{"formula": "orthorhombic HfSi (hafnium monosilicide)", "sg": "Cmcm", "xc": "LDA", "remark": "doubtful", "mean carrier speed at the Fermi energy [10⁵ m/s]": 5.224}
{"formula": "pyrite-type silica", "case": "under 3 GPa", "xc": "PET-OMAD-S (machine-learned potential)", "atomic volume [Å3/atom]": 7.3, "measured": "SiO2 (P3221) at ambient pressure: volume = 12.56 Å³/atom (298 K, diffraction)"}
{"formula": "hexagonal Co3ScB2", "sg": "P6/mmm", "case": "+3% uniaxial strain parallel to [11-20]", "xc": "MACE-MPA-0 (machine-learned potential)", "strain energy per atom [meV/atom]": 7.815, "stress along the uniaxial loading direction (positive for tension) [GPa]": 8.006}
{"formula": "cubic Mg2GeO4 (magnesium orthogermanate)", "sg": "Fd-3m", "case": "+1.5% uniaxial strain parallel to [001]", "xc": "rigid-ion Morse (force field)", "atomic volume [Å3/atom]": 10.4, "measured": "unstrained Mg2GeO4 (Fd-3m): volume = 10.01 Å³/atom (diffraction)"}
{"formula": "hexagonal PdTaGe", "sg": "P63mc", "xc": "PET-MAD-S 1.6 (machine-learned potential)", "remark": "without LO-TO splitting", "maximum zone-center phonon frequency (no LO-TO splitting) [cm^-1]": 229}
{"formula": "monoclinic Al2B2AsP3", "sg": "Pm", "xc": "GGA-PBEsol", "atomic volume [Å3/atom]": 16.1}
{"formula": "trigonal Ti2HfS6", "sg": "P-31m", "case": "-0.5% (0001) biaxial strain", "xc": "r2SCAN+D3(BJ)", "remark": "without LO-TO splitting", "maximum zone-center phonon frequency (no LO-TO splitting) [cm^-1]": 362}
{"formula": "tetragonal Na2TeO4 (sodium tellurate)", "sg": "I4/mmm", "xc": "MACE-MPA-0 (machine-learned potential)", "formation energy per atom [eV atom⁻¹]": -1.49, "measured": "Na2TeO4 (phase not stated): formation enthalpy = -1270.7 kJ/mol, or -1.8814 eV/atom (298 K)"}
{"formula": "orthorhombic K5ClI4", "sg": "Immm", "xc": "HSE", "D_calc [g/cm³]": 2.864, "average nearest-neighbor distance ⟨dNN⟩ [Å]": 3.434, "a [Å]": 4.907, "cell length b [Å]": 7.034, "unit-cell edge length c [Å]": 24.82, "mean interatomic distance between potassium and its 6 nearest neighbouring atoms [Å]": 3.502}
{"formula": "3R-tungsten disulfide", "sg": "R3m", "case": "+1.2% uniaxial strain parallel to [1-100]", "xc": "GFN1-xTB (tight binding)", "remark": "doubtful: it relaxed to a cell whose proportions differ from the given one's by over 8%", "strain energy per atom [meV/atom]": 1.463, "stress along the uniaxial loading direction (positive for tension) [GPa]": 2.264}
{"formula": "monoclinic Zn2Si2P3As", "sg": "C2", "xc": "HSE", "formation energy per atom [eV atom⁻¹]": -0.36}
{"formula": "tetragonal BiLiOSe", "sg": "P4/nmm", "case": "-0.75% (001) biaxial strain", "xc": "r²SCAN", "remark": "without LO-TO splitting", "maximum zone-center phonon frequency (no LO-TO splitting) [cm^-1]": 481}
{"formula": "trigonal Pb2BaTe3", "sg": "P-3m1", "xc": "GGA-PBEsol", "electron effective mass [mₑ]": 0.17}
{"formula": "Ir4Cd4AlB", "sg": "C2/m", "xc": "BEEF-vdW", "formation energy per atom [eV atom⁻¹]": -0.14}
{"formula": "BaSr2ZrAl2O9", "sg": "P-3m1", "case": "+1% biaxial strain in the (0001) plane", "xc": "GGA-PBEsol", "computed energy band gap [eV]": 0.00}
{"formula": "Ga7P2As3Sb2", "sg": "R3m", "xc": "GGA-PBEsol", "G_Hill [GPa]": 38.41, "Young's modulus (Voigt–Reuss–Hill average) [GPa]": 96.37, "c11 [GPa]": 120.7, "c12 [GPa]": 41.46, "c13 [GPa]": 32.36, "c33 [GPa]": 135.8}
{"formula": "monoclinic HfLuGe4", "sg": "Pm", "xc": "GGA-PBEsol", "remark": "doubtful: it relaxed to a cell whose proportions differ from the given one's by over 8%", "atomic volume [Å3/atom]": 18.2}
{"formula": "rhombohedral Zn3CdMgS5", "sg": "R3m", "case": "+1% uniaxial strain parallel to [1-100]", "xc": "GGA-PBEsol", "lowest q = 0 optical phonon frequency ν_opt (minus sign if imaginary) [cm^-1]": 35.30, "average high-frequency dielectric constant": 5.719, "directionally averaged long-wavelength refractive index": 2.392}
{"formula": "trigonal MoW4Nb", "sg": "P3m1", "xc": "LDA+SOC", "remark": "doubtful", "mean density of states in a window of roughly ±0.2 eV centred on EF [states/eV per atom]": 0.416}
{"formula": "tetragonal InLuOSe2", "sg": "P4/nmm", "xc": "HSE", "lowest q = 0 optical phonon frequency ν_opt (minus sign if imaginary) [cm^-1]": 21.04}
{"formula": "cubic PdSrF6", "sg": "Fm-3m", "case": "+2% (001) biaxial strain", "xc": "GGA-PBEsol", "static dielectric constant": 5.1}
{"formula": "TaNbMn", "sg": "Imma", "xc": "WC", "mean density of states in a window of roughly ±0.2 eV centred on EF [states/eV per atom]": 0.892, "spin polarisation near the Fermi level [%]": 30.50, "maximum site-projected spin moment [μ_B]": 1.120}
{"formula": "rhombohedral ZrTe2 (zirconium ditelluride)", "sg": "R-3m", "xc": "r2SCAN+D3(BJ)", "remark": "without LO-TO splitting", "maximum zone-center phonon frequency (no LO-TO splitting) [cm^-1]": 215}
{"formula": "NaGeSb", "sg": "P63mc", "case": "-1% biaxial strain in the (0001) plane", "xc": "GGA-PBEsol", "strain energy per atom [meV/atom]": 0.650, "average in-plane stress (tensile positive) [GPa]": -0.395}
{"formula": "orthorhombic Al3Ga2P4As", "sg": "Imm2", "xc": "RS-DDH", "computed direct band gap [eV]": 2.260}
{"formula": "CaMgTl2BrCl5", "sg": "P1", "xc": "MACE-MPA-0 (machine-learned potential)", "remark": "doubtful: the cells may differ in a second way, such as a distortion that only some of them made, so their differences needn't come from the stated change", "atomic volume [Å3/atom]": 28.5}
{"formula": "orthorhombic PtRuO4", "sg": "Cmmm", "case": "under 2 GPa", "xc": "HSE12s+SOC", "atomic volume [Å3/atom]": 10.3}
{"formula": "tetragonal AlAs (aluminum arsenide)", "sg": "P42/mnm", "xc": "LDA", "remark": "without LO-TO splitting", "maximum zone-center phonon frequency (no LO-TO splitting) [cm^-1]": 380, "measured": "AlAs (zinc blende, F-43m): highest zone-centre phonon = 363 cm⁻¹ (Raman)"}
{"formula": "BiScSb2S6", "sg": "R3m", "xc": "SevenNet-l3i5+D3(BJ) (machine-learned potential)", "c44 [GPa]": 18.48, "Poisson's ratio from the Hill-averaged bulk and shear moduli": 0.288}
{"formula": "monoclinic SbGaSe2Te", "sg": "Cm", "xc": "r2SCAN+D3(BJ)", "atomic volume [Å3/atom]": 26.8}
{"formula": "tetragonal GaAu2BS4", "sg": "I-4", "xc": "r2SCAN+D4", "electron effective mass [mₑ]": 0.16}
{"formula": "In3Ga2As2Sb3", "sg": "R3m", "xc": "GGA-PBEsol", "lowest q = 0 optical phonon frequency ν_opt (minus sign if imaginary) [cm^-1]": 27.32, "isotropic average of the lattice thermal conductivity tensor at 300 K [W/m-K]": 10.53, "κL (⊥ c, 300 K) [W/m-K]": 11.46, "direction-averaged lattice contribution to the thermal conductivity at 300 K with every element isotopically pure [W/m-K]": 10.59}